Crystal & Space group & System & Method & Remark & Result & lab value \\
\hline
La2MoO6 & I4_1/acd, no. 142 & P substitutional on O (4-fold site), site fraction 1/24 & PBEsol & - & computed largest energy gap near the Fermi level 1.026 eV; computed energy separation between the highest filled and lowest empty states 0.000 eV & La2MoO6 (I41/acd): optical gap = 3.65 eV (at an unstated temperature, by reflection spectroscopy, on a powder) \\
CuInW2O8 & P2, no. 3 & neutral O vacancy (site 2 of 4), supercell of 24 atoms & HSE12 & - & computed largest energy gap near the Fermi level 1.984 eV; computed energy separation between the highest filled and lowest empty states 1.984 eV & - \\
Sn2BiTaO6 & R3, no. 146 & Hf substitutional on Ta, site fraction 1/4 & HSE06 & - & computed largest energy gap near the Fermi level 2.713 eV; computed energy separation between the highest filled and lowest empty states 0.000 eV & - \\
geikielite (magnesium titanium trioxide) & R-3, no. 148 & - & HSE06 & - & computed largest energy gap near the Fermi level 5.327 eV; computed energy separation between the highest filled and lowest empty states 5.327 eV & band gap = 3.7 eV (geikielite) \\
YScAl2N4 & C2/m, no. 12 & neutral N vacancy (next to 3 Al, 2 Sc and 1 Y), supercell of 32 atoms & PBEsol & doubtful & computed largest energy gap near the Fermi level 0.341 eV & - \\
gallium mononitride & - & - & HSE06 & - & computed largest energy gap near the Fermi level 3.207 eV; computed energy separation between the highest filled and lowest empty states 3.207 eV & band gap = 3.4 eV (hexagonal) \\
Li4OsH6 & R-3c & - & r2SCAN & - & computed largest energy gap near the Fermi level 3.174 eV; computed energy separation between the highest filled and lowest empty states 3.174 eV & - \\
MgZn2O3 & Amm2, no. 38 & Cu substitutional on Zn (site 3 of 4), site fraction 1/8 & rVV10 & - & computed largest energy gap near the Fermi level 0.526 eV; computed energy separation between the highest filled and lowest empty states 0.526 eV & MgZn2O3 (alloy, P63mc): band gap = 3.99 eV (film, optical transmission) \\